Calculated properties

compound, space group, system, measured, method, remark, work function [eV]
Bi3 Sb1 Te6, -, "neutral Bi vacancy defect (Vac_Bi) (site 1 of 3) in a sheet, 20-atom simulation cell", -, r²SCAN, -, 4.70
manganese antimonide(11-20) surface, P63/mmc, 6.0 Å thick film, -, GGA-PBEsol, -, 4.38
Ge2 Ni1 Pt1(100) surface, Pmn21, 5.4 Å thick film, -, WC, -, 4.53
TiSi, Cmmm, "(100) surface, 10.9 Å film", -, AM05, -, 3.81
Co1 Pt1 Si2(010) surface, Pmc21, 11.8 Å thick film, -, GGA-PBEsol, -, 4.80
Ti2WSe3Te3, -, sheet, -, r²SCAN, doubtful, 5.04
Fe1 Ni6(100) surface, C2/m, 4.1 Å thick film, -, GGA-PBE, -, 4.73
Ge2 Ni1 Pd1(100) surface, Pmn21, 5.3 Å thick film, -, GGA-PBEsol, -, 4.43
Br1 Ge2 P1, -, "C-on-P substitution (C_P) in a sheet, +2% in-plane biaxial strain, 1 in 8 substituted", -, GGA-PBE, -, 5.62
orthorhombic manganese phosphide(001) surface, -, 8.8 Å thick film, -, GGA-PBE, -, 4.93
palladium diselenide(001) surface, Pa-3, 12.7 Å thick film, "PdSe2 (puckered pentagonal layered, Pbca): work function 4.88 eV (film, 20 layers, Kelvin probe force microscopy)", r²SCAN, -, 5.01
Fe1 Ni1(11-20) surface, R-3m, 8.7 Å thick film, -, GGA-PBEsol, -, 4.42